Computed values

iron trigallide (FeGa3) (P4_2/mnm, no. 136), temperature: 300 by hybrid DFT (HSE06) => highest principal lattice thermal conductivity at room temperature from the Peierls–Boltzmann equation with the HSE06 hybrid functional 6.54 W/(m·K), average lattice thermal conductivity without isotope scattering at room temperature from the Boltzmann transport equation using HSE06 6.57 W/(m·K), fractional four-phonon scattering rate Γ_4/Γ_tot of heat-carrying phonons at room temperature from the HSE06 Boltzmann transport equation (BTE) 4.0 %, Λ_50 at room temperature (phonon BTE, HSE06) 63.0 nm, κ_ph(300 K) along a from HSE06 Boltzmann transport calculations 6.54 W/(m·K), b-axis lattice thermal conductivity at room temperature (HSE06, phonon BTE) 6.54 W/(m·K); vs expt.: thermal conductivity 3.2 W/(m K) (300 K, less the electrons' part, lattice part)
ReAsSe(011) (Pmn2_1, no. 31) by r2SCAN+rVV10 => E_surf 1.47 J m-2
Sc3TaN4 (Cmmm) by DFT (r2SCAN) => calculated electronic band gap 0.00 eV
CuPt-ordered Ga2AsP by phonons at Γ and the response to a field (r2SCAN) => relative permittivity ε_r (static, AMSET input) 12.3, effective polar-optical-phonon (POP) energy 42 meV
Ta2NbN5 (Cmcm, no. 63) by DFT (r2SCAN) => E_f -1.20 eV per atom
RuVO4 (I4_1md, no. 109) by DFT (r2SCAN) => atomic volume 10.1 A^3/atom
Ti4O3NF4 (P4/mmm, no. 123) by DFT (r2SCAN) => atomic volume 10.7 A^3/atom
alpha-aluminium oxide (R-3c, no. 167) by a fit to the RPA's screening (on r2SCAN's bands) => screening parameter μ 1.52 Å⁻¹
K2CaSi4 (Pmmn, no. 59) by hybrid DFT (HSE06) => atomic volume 29.0 A^3/atom
MgZn3O4 (P-43m) by DFT (r2SCAN) => bulk modulus 143 GPa
BeGeF6 (R-3) by DFT (r2SCAN) => magnetic moment per atom 0.00 μ_B/atom
silver dicyanamide (AgC2N3) (P2_1/m, no. 11), (10-1) surface by r2SCAN+rVV10 => E_surf 0.19 J m-2